Q: What does MACE-MPA-0 (machine-learned potential) give for NiPd2Fe8Mn (Pmm2, No. 25) (+1.2% uniaxial deformation along [001])?
A: The volume is 12 Å³ per atom.

Q: What does PBE0 give for silver(I) molybdate (Fd-3m, No. 227)?
A: The theoretical band gap is 4.4 eV.
In experiments on Ag2MoO4 (Fd-3m), the optical gap is 3.38 eV (the highest of five samples, the lowest being 3.30 eV, at an unstated temperature, by diffuse reflectance, on a powder).

Task: estimate the LDA result for HfTi3MoSe10 (P3m1) (remark: doubtful: it includes the strain energy of another functional's geometry).
Answer: energy of formation -1.1 eV per atom

Q: What does AM05 give for Mn3CuPtNi7 (Pmmm)?
A: The net moment is 1.1 μB per atom.